Simulation summary

Experimentally, SrGeO3 (Pm-3m) has a band gap of 2.7 eV (cubic perovskite). According to PBE0, strontium metagermanate (SrGeO<sub>3</sub>) (Pm-3m) has an E<sub>g</sub> (PBE0) of 2.84 eV.

At the r2SCAN meta-GGA level, CsAuSb (P63/mmc) shows a magnetic moment of 0.08 Bohr magnetons per atom.